Computed values

YZn4Ag (F-43m) by DFT (PBEsol) → V/N 16.6 A^3/atom
Sr2As (I4/mmm, No. 139) by DFT (PBEsol) → V/N 31.5 A^3/atom
K2AgRhF6 (Fm-3m, No. 225) by r2SCAN meta-GGA → V/N 15.9 A^3/atom
IrCu2Al (F-43m, No. 216) by DFT (PBEsol) → V/N 12.7 A^3/atom
InGaS3 (P6_3/mmc, No. 194) by MACE-MPA-0 (machine-learned potential) → V/N 21.5 A^3/atom
LaTlSTe (R3m, No. 160) by r2SCAN meta-GGA → V/N 33.8 A^3/atom
HfTiNb6 (Cmmm, No. 65) by HSE06 hybrid DFT → V/N 18.2 A^3/atom
SrNbNiAs2 (I-4m2, No. 119) by DFT (PBEsol) → V/N 20.1 A^3/atom
NaLi2AgI4 (I-42m, No. 121), uniaxial strain ε = -1.5% along [110] by MACE-MPA-0 (machine-learned potential) → V/N 37.3 A^3/atom
SrSnS3 (C2/m) by AM05 → V/N 24.2 A^3/atom
Al2O3 (Cmc21) by DFT (PBEsol) → V/N 13.3 A^3/atom; vs measured: Al2O3 (R-3c): volume 8.49 Å³/atom (298 K, diffraction)
Cu2ZnSnSe3Te (Cm) by DFT (PBEsol) → V/N 23.9 A^3/atom